With r2SCAN+rVV10, we obtain for C2HfO6 [P6_3/mmc] a volume of 13.6 Å³/atom. Calculations on Al2Ni2O5 [P-1] with r2SCAN+U yield a mass per unit volume of 4.93 g/cm^3. Calculations on C3SnSr2 [C2/m] with r2SCAN+rVV10 yield a ΔE_f of -0.25 eV per atom. With r2SCAN+DMFT at 600 K with a fixed double counting, we obtain for Cr4H10Mn5Tc [P4/mmm] (double counting: fixed, bands: r2scan, kelvin: 600) a relative DMFT spectral weight of the magnetic ions at the poorer gap edge (taken as 0 for no gap or a gap set by a wide band) of 0.00 %. With DFT (r2SCAN), we obtain for C2Hf2MgTa2 [R-3m] a volume of 15.9 Å³/atom. With DFT (r2SCAN), we obtain for CuS2Ti [P3m1] a volume of 16.8 Å³/atom. With HSE06+D3, we obtain for (CH4ON2)2(As4O6) [P42/nmc] a ΔE_f of -0.77 eV per atom. With DFT (r2SCAN), we obtain for Al2O6Ru [Pbcn] a mass per unit volume of 4.95 g/cm^3, a formation energy ΔE_cp relative to the most competing phases of 59 meV per atom, an atomisation energy per atom of 5.58 eV per atom and a density of states at the Fermi level of 0.20 per eV per atom. With DFT (r2SCAN), we obtain for B5Ru4 [P6_3/mmc] a volume of 9.7 Å³/atom. With hybrid DFT (HSE06), we obtain for Hg2Na2O4 [P-1] a calculated smallest direct band-gap energy E_g,dir of 1.61 eV. With DFT (r2SCAN), we obtain for B1 FLi a volume of 7.9 Å³/atom. As measured, it has a volume of 8.17 Å³/atom (diffraction). Calculations on NbPSe [Immm] with DFT (r2SCAN) yield a ΔE_f of -0.83 eV per atom. With DFT (r2SCAN), we obtain for HfFe4P2 [P42/mnm] a mass per unit volume of 8.71 g/cm^3, an atomisation energy per atom of 5.11 eV per atom and a density of states at the Fermi level of 0.563 per eV per atom. With DFT (r2SCAN), we obtain for a (10-1)-oriented GaHf3SiTa surface [C2] a workfunction of 3.72 eV. Calculations on BaGa3La5 [P4bm] with DFT (r2SCAN) yield a ΔE_f of -0.46 eV per atom. With DFT (r2SCAN), we obtain for CdCo2S3 [Cc] a calculated band gap E_g of 1.17 eV. With r2SCAN+U, we obtain for O5Ti2Zr [C2/m] a ΔE_f of -3.18 eV per atom. With r2SCAN+rVV10, we obtain for OSeV [Pnma] a net magnetization of 0.50 μB/atom. With r2SCAN+rVV10, we obtain for O5SbY2 [P-1] a ΔE_f of -3.06 eV per atom. With DFT (r2SCAN), we obtain for BCoNb [Pmmn] a bulk modulus B_0 of 262 GPa. Calculations on Cr2Ge5Ti4 [Ibam] with DFT (r2SCAN) yield a largest atomic magnetic moment of 2.41 μ_B, a magnetic polarization J of 0.00 T, an absolute DOS spin polarization at E_F of 0.00 % and a ferromagnetic stabilization energy relative to the lowest competing magnetic order of -148 meV per magnetic atom. With DFT (r2SCAN), we obtain for AlO4Ta [Cm] (non-spin-polarized) a ΔE_f of -3.02 eV per atom. Calculations on Mg3Mn2N4 [C2/m] with DFT (r2SCAN) yield a calculated smallest direct band-gap energy E_g,dir of 1.57 eV. Calculations on the (111) surface of Zr2Ir3Pt3 [Pmmm] with DFT (r2SCAN) yield a workfunction of 4.47 eV. Calculations on ordered Ge0.625Si0.375O2 [C2] with DFT (r2SCAN) yield a bulk modulus B_0 of 20 GPa. With DFT (r2SCAN), we obtain for CaSn3 [Pm-3m] a shear modulus of elasticity of 27 GPa and an E-modulus of 69 GPa. Calculations on MoMnSb2 [P-3m1] with r2SCAN+rVV10 yield a volume of 22.5 Å³/atom. With DFT (r2SCAN), we obtain for Cr5FeH10Mn4 [P4/m] a ΔE_f of 0.01 eV per atom. Calculations on BiCl5Sn [P-1] with r2SCAN+rVV10 yield a mass per unit volume of 4.59 g/cm^3, a formation energy ΔE_cp relative to the most competing phases of 0 meV per atom and an atomisation energy per atom of 3.02 eV per atom. With G₀W₀@HSE06, we obtain for Rb3S2Se [P321] a smallest direct quasiparticle gap from G0W0 on top of HSE06 of 4.10 eV and a G0W0 offset of the lowest direct gap above the band gap (HSE06 starting point) of 0.24 eV. Calculations on Al2Ge2Mn [P-3m1] with DFT (r2SCAN) yield a bulk modulus B_0 of 71 GPa. With DFT (r2SCAN), we obtain for MoCo3Ni3 [Imm2] a volume of 11.4 Å³/atom.